DFT results

crystal  symmetry  case  method  result  expt.
orthorhombic calcium mercury antimonide (Ca2HgSb)  Amm2  -  r2SCAN+rVV10  magnetic moment 0.0 μB/atom  -
monoclinic ordered Mg0.4Cd0.6Te0.2S0.8  P2_1  -  r2SCAN  density 4.10 g/cm³; energy above competing phases 44 meV/atom; cohesive energy 3.14 eV/atom  -
half-Heusler CoNbSb  F-43m  (210) face  r2SCAN  surface energy 1.3 J/m2  -
Ba2HgS3  Pnma  -  r2SCAN  energy to give off solid S 0.68 eV per S atom; mass that the first step gives off as S 5.6 %  -
tetragonal calcium selenate  I4_1/a  (112) face  r2SCAN+rVV10  surface energy 0.8 J/m2  -
hexagonal V3GeC2  P6_3/mmc  -  r2SCAN  largest atomic moment 0.40 μB; magnetisation 0.00 T; size of the spin polarisation at Fermi level 0.00 %; lead of parallel spins over the best other order -5 meV per magnetic atom  -
orthorhombic calcium niobium oxide (Ca2NbO4)  Pbam  (101) face  r2SCAN  ionization potential 2.2 eV  -
rhombohedral terbium thorium carbide (Tb3ThC2)  R-3m  -  r2SCAN+rVV10  density 8.62 g/cm³; energy above competing phases 15 meV/atom; states at Fermi level 0.58 per eV per atom  -
orthorhombic chromium(III) fluoride  Imma  -  r2SCAN+U  largest altermagnetic splitting 0.08 eV; mean altermagnetic splitting 0.013 eV; lead of the best altermagnetic order over the best other 1.8 meV per magnetic atom  -
La5AgS8  I-4  -  r2SCAN  volume 24 Å³/atom  -
Cs2TcCl6  Fm-3m  -  r2SCAN  tensile strain at the peak stress 80 %; ideal tensile strength along a cube axis 4.10 GPa  -
triclinic lithium nickel oxide (Li4Ni5O10)  P-1  -  PBEsol+DMFT at 600 K  magnetic ions' share of the states at the poorer edge of the gap by DMFT, taken as 0 if there is no gap or a wide band sets it 22 %  -
ZnBe3Se4  P-43m  (100) surface  r2SCAN  surface energy 0.8 J/m2  -
orthorhombic bismuth oxysulfide  Pnnm  -  HSE06  calculated band gap 1.6 eV  -
orthorhombic lutetium nickelate  Pnma  -  r2SCAN  volume 10 Å³/atom  LuNiO3 (P21/c): volume = 10.31 Å³/atom (diffraction)
anorpiment (As2S3)  P-1  (001) surface  r2SCAN+rVV10  surface energy 0.1 J/m2  -